Computed values

[HSE] Ni3Ca2F12 (R-3): electronic band gap at the HSE06 level = 2.29 eV
[r2SCAN+rVV10] YbBrCl (Pnma): density ρ = 6.74 g/cm^3, energy relative to competing phases = 4 meV per atom, cohesive energy = 4.11 eV/atom
[r2SCAN+rVV10] GdClF (R3m): largest local moment = 7.11 Bohr magnetons, μ_0M = 0.00 T, ferromagnetic stabilization energy relative to the lowest competing magnetic order = -1 meV per magnetic atom
[r²SCAN] magnesium carbodiimide (I-42d): V/N = 7.6 Å³ per atom
[r²SCAN] iridium(III) fluoride (R-3c): V/N = 12.1 Å³ per atom; vs measured: volume = 12.13 Å³/atom (diffraction)
[r²SCAN] TaV2C2P (P63/mmc): largest local moment = 0.34 Bohr magnetons, μ_0M = 0.00 T, spin polarization ratio at the Fermi energy (absolute value) = 0.0 %, ferromagnetic stabilization energy relative to the lowest competing magnetic order = 0.0 meV per magnetic atom
[HSE] LuAlWO6 (P312): formation energy per atom = -2.87 eV/atom
[GGA-PBE] CsAgCl4 (C2/c): formation energy per atom = -0.95 eV/atom
[spin-polarised G0W0 from HSE06 (with PBE+U's spin-orbit coupling added)] NiCdF4 (P2/c), start: HSE06: HSE06+G0W0 band gap with spin-orbit coupling = 6.36 eV, CBM spin splitting (G0W0+SOC, HSE06 starting point) = 0.00 eV, offset of the lowest unoccupied d level above the conduction band edge from HSE06-based G₀W₀ including spin-orbit coupling = 2.02 eV
[r²SCAN] KTaP2O8 (P-3): G-modulus = 22 GPa, tensile modulus = 48 GPa
[r²SCAN] Mn2CrLi2As3 (R-3m): net magnetic moment μ = 0.00 μB per atom
[r²SCAN] Li5Mn6N6 (C222): largest local moment = 3.29 Bohr magnetons, μ_0M = 0.00 T, spin polarization ratio at the Fermi energy (absolute value) = 0.0 %
[r2SCAN+U] CrGaCl3 (Cc): largest local moment = 3.47 Bohr magnetons, μ_0M = 0.38 T, ferromagnetic stabilization energy relative to the lowest competing magnetic order = 5.8 meV per magnetic atom
[r2SCAN+rVV10] NaAl(CO3)2 (C2/c): calculated energy band gap = 5.67 eV
[r²SCAN] VOsNa2O6 (P2_1/c): net magnetic moment μ = 0.00 μB per atom
[r²SCAN] ThCr2Si2-type Ru2BaAs2 (I4/mmm): G-modulus = 42 GPa, tensile modulus = 108 GPa
[r2SCAN+U] IrPt2CoO6 (Imma): V/N = 11.1 Å³ per atom
[PBEsol against the same mixture] Zn2Ir4CaGe2 (I4/mmm), compare: mixture: ΔE vs. competing-phase mixture (PBEsol) = 45 meV per atom
[r²SCAN] Fe3CuNa2O8 (C2/m): calculated E_g (direct) = 0.23 eV
[HSE] LaCsS2 (R-3m): calculated energy band gap = 3.35 eV
[DD-RSH-CAM with spin-orbit coupling] PbK4O3 (P-1): calculated energy band gap = 4.54 eV
[HSE] dipotassium tetrabromozincate (P2_1): calculated E_g (direct) = 5.04 eV
[r²SCAN] NiUSi (Pnma): density ρ = 11.44 g/cm^3, energy relative to competing phases = 52 meV per atom, electronic DOS g(E_F) = 0.76 per eV per atom
[r2SCAN+rVV10] Ba2Li2OTe2 (I4/mmm): density ρ = 4.81 g/cm^3, energy relative to competing phases = 203 meV per atom, cohesive energy = 4.09 eV/atom